formula	symmetry	system	method	remark	result	experiment
TiCu2	P6/mmm, no. 191	-	PET-OMAD-S (machine-learned potential)	without LO-TO splitting	highest optical phonon frequency at Γ 243 cm-1	-
HfRhPt	Imm2, no. 44	-	GGA-PBEsol	-	minimum optical phonon frequency ω_min at the Γ point (imaginary modes negative) 84.36 cm-1	-
RuCo2Ag	P3m1, no. 156	-	MS2	-	total magnetic moment per atom 0.8 μB per atom	-
Sn4RuP4	P1	-	PET-MAD-S 1.6 (machine-learned potential)	-	bulk modulus K 87 GPa	-
NbRu2Pt	P4/mmm, no. 123	-	GGA-PBEsol	-	minimum optical phonon frequency ω_min at the Γ point (imaginary modes negative) 134.8 cm-1	-
Al2O3	P63/mmc	-	r2SCAN meta-GGA	-	theoretical density 3.751 g/cm^3; ⟨d_NN⟩ 1.865 angstrom; lattice parameter a 3.007 angstrom; lattice constant c 11.53 angstrom; mean first-shell distance at the Al site 1.904 angstrom	density = 3.35 g/cm³ (χ), a = 5.63 Å (χ)
HgTlInSnBr4	Cm	-	HSEsol	-	average volume per atom 32 Å³/atom	-
Y2Pt2Ag	Immm, no. 71	-	BEEF-vdW	doubtful: it relaxed to a cell whose proportions differ from the given one's by over 8%	calculated band-gap energy 0.0 eV	-
Mg3HgSe4	Pm-3m, no. 221	-	HSE06 hybrid DFT	-	electronic DOS in a window of about ±0.4 eV centered on the Fermi energy 0.084 states/eV per atom; Voigt–Reuss–Hill shear modulus 36.88 GPa; E_VRH 93.63 GPa; highest zone-center phonon frequency of the computed cell 187.6 cm-1; excess enthalpy over a mechanical mixture of Fm-3m MgSe and Fm-3m HgSe 30.15 meV/atom; Poisson's ratio from the Hill-averaged bulk and shear moduli 0.270	-
NaLuPoTe	R-3m, no. 166	-	PET-MAD-S 1.6+D3(BJ) (machine-learned potential)	-	average volume per atom 30 Å³/atom	-
Ti2Sn3S7Se3	P3m1, no. 156	-	SCAN+rVV10	-	electron effective mass 1.04 m₀	-
Ta2TiN3	P-62c, no. 190	-	LAK	-	electronic DOS in a window of about ±0.4 eV centered on the Fermi energy 0.241 states/eV per atom	-
Sn3Ge3Si4	R3m, no. 160	-	GGA-PBEsol	-	electronic DOS in a window of about ±0.2 eV centered on the Fermi energy 0.080 states/eV per atom	-
Rb2SnCl2Br4	C2/m, no. 12	-	GGA-PBEsol	-	electron effective mass 0.41 m₀	-
MnFe2Ni	I4/mmm	-1% biaxial strain in the (001) plane	GGA-PBEsol	doubtful	minimum optical phonon frequency ω_min at the Γ point (imaginary modes negative) 201.9 cm-1	-
Pb2Fe2OS2F2	I4/mmm, no. 139	at 2 gigapascals	HSE06 hybrid DFT	-	total magnetic moment per atom 0.9 μB per atom	-
PtAg5	Cmmm, no. 65	-	r²SCAN+SOC	-	average volume per atom 17 Å³/atom	-
ScTeH	P-6m2, no. 187	-	GGA-PBEsol	-	elastic constant C13 48.56 GPa; elastic constant C33 169.0 GPa; elastic constant C44 76.83 GPa; Poisson's ratio from the Hill-averaged bulk and shear moduli 0.198; longitudinal wave speed c_L in a polycrystal 5.344 km/s; transverse elastic wave velocity in the polycrystal 3.281 km/s	-
Rh2Cu	I4/mmm, no. 139	in the Au2Cu lattice	HSE06 hybrid DFT	-	calculated band-gap energy 0.0 eV	-
In4Se5S	Pm, no. 6	-	AM05	doubtful: it includes the strain energy of another functional's geometry	formation energy from the elements -0.5 eV per atom	-
LaZrAs2	R-3m, no. 166	-	optB88-vdW	-	electronic DOS in a window of about ±0.2 eV centered on the Fermi energy 0.476 states/eV per atom; average Fermi velocity 5.106 10⁵ m/s	-
YSeF	P4/nmm, no. 129	-	SevenNet-l3i5 (machine-learned potential)	-	average volume per atom 21 Å³/atom	YSeF (Pnma): volume = 21.28 Å³/atom (diffraction)
K2LaYO4	P2/m, no. 10	-	vdW-DF3-opt2	-	minimum optical phonon frequency ω_min at the Γ point (imaginary modes negative) 88.27 cm-1	-
SnGeO2	P4mm	-4.5% biaxial strain in the (001) plane	HSE12	-	calculated band-gap energy 1.0 eV	-